First-principles data

zinc-blende CdTe by LAK → volume 37.5 Å³ per atom [measured: volume 34.01 Å³/atom (diffraction)]
PbCl2 (lead chloride), free-standing 2D crystal by PBE0@PBE → ionization potential 8.29 eV
NbWTa2Se8 [P3m1], at 6 GPa by DFT-PBE → density of states within about 0.4 eV of the Fermi level 0.520 states/eV per atom
monoclinic Cd5Se2Te3 [Cm, No. 8] by PW91 (remark: doubtful: it includes the strain energy of another functional's geometry) → energy of formation -0.52 eV per atom